Simulation summary

DFT-PBEsol run on SiGe (Imm2), neutral Si-on-Ge antisite (site 4 of 5), 50-atom cell finished: calculated largest energy gap near the Fermi level = 0.282 eV, calculated gap between the highest occupied and lowest unoccupied levels = 0.282 eV; vs experimental value: Si0.5Ge0.5 (alloy, amorphous): optical gap 1.45 eV (film, hydrogenated a-Si,Ge:H, about 50 at.% Ge, glow discharge, Tauc plot)
r²SCAN+rVV10 run on WMoS2Se2 (P3m1) finished: calculated largest energy gap near the Fermi level = 0.468 eV, calculated gap between the highest occupied and lowest unoccupied levels = 0.468 eV; vs experimental value: WMoS2Se2 (alloy, P63/mmc): optical gap 1.74 eV (nanostructure, UV-Vis absorbance)
HSE06@PBE run on W2Mo2Se3Te5 (No. 156), neutral Te vacancy defect (Vac_Te) (site 5 of 5), 36-atom cell finished: calculated largest energy gap near the Fermi level = 0.947 eV, calculated gap between the highest occupied and lowest unoccupied levels = 0.947 eV
DFT-HSE06 run on Mg3SeTe2 (No. 44), Zn-on-Mg substitution (Zn_Mg) (next to 1 Se and 3 Te), 1 in 15 finished: calculated largest energy gap near the Fermi level = 2.981 eV, calculated gap between the highest occupied and lowest unoccupied levels = 2.981 eV
DFT-PBEsol run on HfThSi2O8 (No. 119), F-on-O substitution (F_O) (site 1 of 2), 1 in 24 finished: calculated largest energy gap near the Fermi level = 4.269 eV, calculated gap between the highest occupied and lowest unoccupied levels = 0.361 eV
DFT (LDA) run on GeSi5N8 (No. 6), C-on-N substitution (C_N) (site 3 of 8), 1 in 16 finished: calculated largest energy gap near the Fermi level = 2.832 eV, calculated gap between the highest occupied and lowest unoccupied levels = 0.419 eV
PBE+D3(BJ) run on SnPtS2Se2 (P2/m) finished: calculated largest energy gap near the Fermi level = 0.307 eV, calculated gap between the highest occupied and lowest unoccupied levels = 0.307 eV
optB88-vdW run on KMnBi (No. 129), neutral Mn vacancy defect (Vac_Mn), 24-atom cell (remark: doubtful: the moment doesn't fit the electron count, so bands are partly filled on this k-mesh) finished: calculated largest energy gap near the Fermi level = 0.357 eV, calculated gap between the highest occupied and lowest unoccupied levels = 0.000 eV
DFT-PBE run on Ga2AlInO6 (Cm), Si substituting for Ga (4-fold site), 1 in 6 finished: calculated largest energy gap near the Fermi level = 2.041 eV, calculated gap between the highest occupied and lowest unoccupied levels = 0.000 eV
PBE0@PBE run on alpha-cristobalite SiO2 (P43212), neutral O vacancy, 24-atom cell finished: calculated largest energy gap near the Fermi level = 7.912 eV, calculated gap between the highest occupied and lowest unoccupied levels = 7.912 eV; vs experimental value: undoped SiO2 (quartz, P3121): band gap 9.0 eV (approximate)
r²SCAN+rVV10 run on GeBiSbTe4 (No. 160), neutral Sb vacancy defect (Vac_Sb), 28-atom cell finished: calculated largest energy gap near the Fermi level = 0.349 eV, calculated gap between the highest occupied and lowest unoccupied levels = 0.000 eV; vs experimental value: undoped GeBiSbTe4 (trigonal, R-3m): band gap 0.2 eV
DFT-PBE run on Ge3Si3N8 (R3), neutral N vacancy (next to 2 Ge and 1 Si), 28-atom cell finished: calculated largest energy gap near the Fermi level = 0.873 eV, calculated gap between the highest occupied and lowest unoccupied levels = 0.000 eV
PBE0+D3(BJ) run on Hf3Ti3N4O6 (No. 38), P-on-O substitution (P_O) (next to 1 Hf and 2 Ti), 1 in 18 finished: calculated largest energy gap near the Fermi level = 2.266 eV, calculated gap between the highest occupied and lowest unoccupied levels = 2.266 eV, total spin magnetic moment of the cell = 1 μ_B, largest on-site spin moment = 0.384 μ_B
vdW-DF-C09 run on HZO (No. 115), neutral Zr vacancy defect (Vac_Zr), 48-atom cell finished: calculated largest energy gap near the Fermi level = 3.430 eV, calculated gap between the highest occupied and lowest unoccupied levels = 0.117 eV
DFT (LDA) run on yttrium orthoaluminate (No. 155), neutral Y vacancy defect (Vac_Y), 40-atom cell finished: calculated largest energy gap near the Fermi level = 3.846 eV, calculated gap between the highest occupied and lowest unoccupied levels = 0.015 eV
r²SCAN+D3(BJ) run on ZrSSe (No. 156), neutral S-on-Se antisite (S_Se) (site 1 of 3), 36-atom cell finished: calculated largest energy gap near the Fermi level = 0.673 eV, calculated gap between the highest occupied and lowest unoccupied levels = 0.673 eV; vs experimental value: undoped ZrSSe (alloy, P-3m1): band gap 1.32 eV (optical absorption)
DFT-HSE06 run on In6PAs5 (P1), neutral As vacancy (site 2 of 5), 24-atom cell finished: calculated largest energy gap near the Fermi level = 0.339 eV, calculated gap between the highest occupied and lowest unoccupied levels = 0.000 eV
PBEsol0 run on Ga2S2Te (No. 109) finished: calculated largest energy gap near the Fermi level = 3.593 eV, calculated gap between the highest occupied and lowest unoccupied levels = 3.593 eV
DFT (LDA) run on sodium tetrafluoroaurate (No. 140), neutral Na interstitial (Na_i), 24-atom cell finished: calculated largest energy gap near the Fermi level = 1.821 eV, calculated gap between the highest occupied and lowest unoccupied levels = 0.000 eV
DFT-PBEsol run on MgCdZn2O4 (No. 6), neutral Cd vacancy defect (Vac_Cd), 32-atom cell finished: calculated largest energy gap near the Fermi level = 1.043 eV, calculated gap between the highest occupied and lowest unoccupied levels = 0.000 eV
DFT-r2SCAN run on MoSTe, 2D sheet finished: calculated largest energy gap near the Fermi level = 1.040 eV, calculated gap between the highest occupied and lowest unoccupied levels = 1.040 eV
DFT-PBE run on M'-type yttrium tantalate, W-on-Ta substitution (W_Ta), 1 in 4 finished: calculated largest energy gap near the Fermi level = 3.043 eV, calculated gap between the highest occupied and lowest unoccupied levels = 0.267 eV; vs experimental value: YTaO4 (P2/c): optical gap 5.1 eV (at an unstated temperature, from absorption and luminescence, on a powder)
PBEsol+D3(BJ) run on Ga2AlPAs2 (No. 156), neutral Al vacancy defect (Vac_Al), 24-atom cell finished: calculated largest energy gap near the Fermi level = 0.687 eV, calculated gap between the highest occupied and lowest unoccupied levels = 0.000 eV
AM05 run on Ge2SiN4 (Pm) finished: calculated largest energy gap near the Fermi level = 2.943 eV, calculated gap between the highest occupied and lowest unoccupied levels = 2.943 eV